Formula & Space group & System & Method & Remark & Average volume per atom [Å³ per atom] & measured \\
\hline
BaTeSe$_{2}$ & P4mm, no. 99 & (001) biaxial strain, ε = -1% & BEEF-vdW & - & 32 & - \\
AuK$_{4}$RbSb$_{2}$ & R$\bar{3}$m, no. 166 & - & SevenNet-0+D3(BJ) (machine-learned potential) & - & 36 & - \\
MoRh & P-6m2 & - & DFT-PBEsol & - & 14 & - \\
body-centered cubic Na & - & (111) biaxial strain, ε = -1.5% & EAM (force field) & - & 39 & unstrained Na (Im-3m): volume 37.98 Å³/atom (78 K, diffraction) \\
GaZn$_{2}$SrSi & I4mm, no. 107 & uniaxially strained by +2.4% along [100] & DFT-PBEsol & - & 19 & - \\
NO$_{2}$ & P$\bar{1}$, no. 2 & at 8 gigapascals & r²SCAN+D3(BJ) & - & 10 & NO2 (P21/c) at ambient pressure: volume 13.54 Å³/atom (228 K, diffraction) \\
ZnSe & I4/m & - & DFT-r2SCAN & - & 27 & ZnSe (F-43m): volume 22.55 Å³/atom (diffraction) \\
MoZrS$_{2}$Te$_{2}$ & P3m1, no. 156 & - & rVV10 & - & 25 & - \\
K$_{2}$HSeI & P2$_{1}$/m, no. 11 & - & DFT-r2SCAN & - & 33 & - \\
PtCd2 & Fm-3m & - & DFT (LDA) & - & 21 & - \\
YAuO2 & R-3m & - & r²SCAN+D3(BJ)-ATM & - & 16 & - \\
C$_{2}$BrNO & P$\bar{1}$, no. 2 & - & SevenNet-l3i5+D3(BJ) (machine-learned potential) & - & 20 & - \\
SnSrBa & F$\bar{4}$3m, no. 216 & - & MS-PBEl & - & 47 & - \\
PdRb$_{2}$S$_{2}$ & Immm, no. 71 & uniaxially strained by -0.5% along [100] & DFT-r2SCAN & - & 26 & - \\
ZrHf$_{2}$Te$_{3}$S$_{2}$Se & Cm, no. 8 & - & HSE06+D3(BJ) & - & 26 & - \\
K$_{4}$RbCsTe$_{2}$H$_{2}$ & I4/mmm, no. 139 & - & DFT-r2SCAN & - & 33 & - \\
Al$_{3}$V$_{2}$ & P$\bar{1}$, no. 2 & - & DFT-r2SCAN & - & 14 & - \\
Nb$_{2}$InLuO$_{8}$ & Cm, no. 8 & - & DFT-PBEsol & - & 14 & - \\
AlGa$_{4}$In$_{2}$P$_{7}$ & Imm2, no. 44 & - & DFT-r2SCAN & - & 22 & - \\
Pd$_{2}$Sc & Fddd, no. 70 & - & DFT-PBEsol & - & 16 & - \\
ordered Mg$_{0.5}$Zn$_{0.5}$O & P4/mmm, no. 123 & at 5 gigapascals & DFT (LDA) & - & 9 & - \\
rock-salt BaO & - & (110) biaxial strain, ε = -0.5% & DFT-HSE06 & - & 21 & - \\
BAl$_{3}$P$_{2}$As$_{2}$ & Pmm2, no. 25 & - & DFT (LDA) & - & 19 & - \\
ZrMoS4 & Pmmn & - & GFN1-xTB (tight binding) & doubtful: it relaxed to a cell whose proportions differ from the given one's by over 8% & 19 & - \\